First-principles data

According to DFT-HSE06, a (100)-oriented surface of InNi5 [Cmmm] (slab thickness = 3.6 Å) has a theoretical band gap of 0.00 eV.

At the r²SCAN-L level, the (101) surface of Ti5Fe4Ga [P4/mmm] (11.5 Å film) shows a density of states within about 0.2 eV of the Fermi level of 0.665 states/eV per atom.

According to DFT-PBEsol, a neutral Si-on-Mo antisite (site 2 of 4) in W2Mo4C5Si [P3m1] (48-atom cell) has a density of states within about 0.4 eV of the Fermi level of 0.365 states/eV per atom.

According to DFT-r2SCAN, Hf incorporated on the Mg sublattice in magnesiocoulsonite (V2MgO4) (1/4 substitution) (remark: not the ground state) has a lattice constant a of 8.491 Å, a mean distance from the doped site to its 4 nearest neighbours of 1.960 Å and a change in volume per atom of 3.348 %.

According to DFT-r2SCAN, a (11-20)-oriented surface of Ag2CaS2 [P-3m1] (slab thickness = 10.3 Å) has an electron affinity of 3.56 eV.

At the DD-r²SCANH level, Ga incorporated on the Al sublattice (next to 2 P and 2 Sb) in Al3PAsSb [C2221] (1/12 substitution) shows a theoretical widest gap near the Fermi level of 1.959 eV and a theoretical gap between filled and empty levels of 1.959 eV.

According to DFT-PBEsol, a (010)-oriented surface of Ti2ScN2 [Immm] (slab thickness = 6.2 Å) has a work function of 3.19 eV.

At the HSE03 level, a neutral Ta vacancy in TaRhCu2 [I-4m2] (36-atom cell) shows a density of states within about 0.4 eV of the Fermi level of 0.303 states/eV per atom.

According to DFT-r2SCAN, Ta incorporated on the In sublattice in rock-salt InAs (1/16 substitution) (remark: doubtful) has a substitution energy of -0.15 eV.

According to DFT-r2SCAN, a (110)-oriented surface of Cu2RhMg3 [P4/mmm] (slab thickness = 4.4 Å) has a work function of 3.51 eV.

At the DFT-HSE06 level, WS3 [P4/nmm] shows a formation energy of 0.00 eV per atom.

At the optB88-vdW level, B-V2O5 shows a theoretical widest gap near the Fermi level of 1.359 eV and a theoretical gap between filled and empty levels of 1.359 eV. In experiments on V2O5 (orthorhombic layered (Pmmn)), the optical gap is 2.3 eV (single crystal, 300 K, transmission EELS).